First-principles data

Formula & Symmetry & Functional & Volume per atom [Å³/atom] & measured \\
\hline
NaO$_{5}$PSn & C2/c & LDA & 11.6 & - \\
B$_{2}$KNbO$_{6}$ & R$\bar{3}$c & r2SCAN+rVV10 & 12.3 & - \\
Zr2Se3S3 & Pm & HSE06+D3 & 21.0 & - \\
RuSi$_{3}$Th & I4mm & r²SCAN & 17.7 & - \\
LiOH & I41/acd & HSE06 & 7.7 & LiOH (P4/nmm): volume = 9.08 Å³/atom (diffraction) \\
BeKSb & P6$_{3}$/mmc & r²SCAN & 27.7 & - \\
AcBe$_{2}$CPt$_{2}$ & I4/mmm & GGA-PBEsol & 15.1 & - \\
Ni$_{5}$P$_{4}$Ti$_{3}$ & Pm & r²SCAN & 12.0 & - \\
Al$_{5}$Cu$_{8}$Re$_{2}$ & P$\bar{3}$m1 & r2SCAN+rVV10 & 12.8 & - \\
L10 IrTa & - & r²SCAN & 15.8 & IrTa (Pmma): volume = 15.47 Å³/atom (diffraction) \\
Mn3As2 & P42/nmc & r2SCAN+rVV10 & 20.3 & - \\
Ca$_{5}$MgSe & R3m & r²SCAN & 36.6 & - \\
β-Si$_{2}$Th & - & r²SCAN & 20.4 & volume = 20.38 Å³/atom (diffraction) \\
Cs3GeI3Br2 & Pmm2 & r2SCAN+rVV10 & 41.8 & - \\
Cu$_{3}$ScSe$_{3}$ & R$\bar{3}$ & HSE06 & 18.8 & - \\
S$_{2}$SbTl & P2$_{1}$/c & r2SCAN+rVV10 & 26.1 & S2SbTl (P-1): volume = 26.66 Å³/atom (diffraction) \\